{"formula": "PtPd3SiGe3", "sg": "Pm, no. 6", "case": "neutral vacant Si site (Va_Si), 32-atom host supercell, chemical potentials taken from the elemental phases", "xc": "GGA-PBE", "formation energy [eV]": 1.16}
{"formula": "Hf2TiSnO8", "sg": "P2", "xc": "MACE-MPA-0+D3(BJ) (machine-learned potential)", "bulk modulus [GPa]": 170}
{"formula": "Na4ClF3", "sg": "Pm-3m, no. 221", "xc": "optB88-vdW", "volume [Å³/atom]": 15.7}
{"formula": "HfTiSi2 (11-20)", "sg": "R-3m, no. 166", "case": "film 7.6 angstroms in thickness", "xc": "GGA-PBEsol", "calculated band gap [eV]": 0.00}
{"formula": "NaLiTa2O6", "sg": "R3", "xc": "GGA-PBEsol", "shear modulus (Hill average) [GPa]": 39.59, "Young's modulus (Hill average) [GPa]": 103.0, "elastic constant C11 [GPa]": 222.2, "elastic constant C12 [GPa]": 115.9, "elastic constant C13 [GPa]": 26.53, "elastic constant C33 [GPa]": 98.09}
{"formula": "Lu2Al2GeSi", "sg": "Imm2, no. 44", "xc": "GGA-PBE", "remark": "doubtful: it includes the strain energy of another functional's geometry", "formation energy [eV/atom]": -0.46}
{"formula": "SnSi2Ge3 (0 1 0)", "sg": "Imm2, no. 44", "case": "H-passivated thin film, t = 12.3 Å", "xc": "SevenNet-0 (machine-learned potential)", "surface energy relative to the bulk and H2 molecules [J/m²]": 0.063}
{"formula": "Mg3ZnO4", "sg": "R-3m, no. 166", "xc": "MACE-MPA-0 (machine-learned potential)", "volume [Å³/atom]": 9.8}
{"formula": "GeBiSb3Te7", "sg": "P3m1, no. 156", "case": "Si dopant on a Sb site (Si_Sb) (site 3 of 3), sublattice concentration 1/9", "xc": "r²SCAN+rVV10", "calculated gap between filled and empty levels [eV]": 0.000}
{"formula": "zinc-blende SnGe (1 1 0)", "case": "H-passivated thin film, t = 11.0 Å", "xc": "GGA-PBE", "ionization potential [eV]": 4.47}
{"formula": "Co (0 0 1)", "sg": "Fm-3m, no. 225", "case": "film 3.5 angstroms in thickness", "xc": "GGA-PBE", "mean distance to the nearest neighbour [Å]": 2.373, "distance between the film's outermost nuclei [Å]": 1.593, "shortest distance between two atoms [Å]": 2.373}
{"formula": "Si5C3Ge2", "sg": "C2, no. 5", "case": "Al dopant on a Si site (Al_Si) (site 3 of 3), doped with 20% aluminum", "xc": "GGA-PBEsol", "lattice constant a [Å]": 10.22, "lattice constant b [Å]": 4.851, "lattice constant c [Å]": 7.731, "mean distance from the doped site to its 2 nearest neighbours [Å]": 2.076, "change in volume per atom [%]": 0.049}
{"formula": "HfPt2Se6", "sg": "C2/m, no. 12", "xc": "PBE+D3(BJ)", "mean spacing of the layers [Å]": 5.704}
{"formula": "SnHfO3", "sg": "R-3, no. 148", "case": "nanosheet, 2-layer-thick film", "xc": "HSE06@PBE", "calculated band gap [eV]": 3.33}
{"formula": "ZrWS4", "sg": "Pc, no. 7", "xc": "r²SCAN", "density of states within about 0.4 eV of the Fermi level [states/eV per atom]": 0.384}
{"formula": "BaCl2", "sg": "P-62m", "xc": "GGA-PBEsol", "volume [Å³/atom]": 28.1, "experiment": "BaCl2 (Fm-3m): volume = 32.95 Å³/atom (diffraction)"}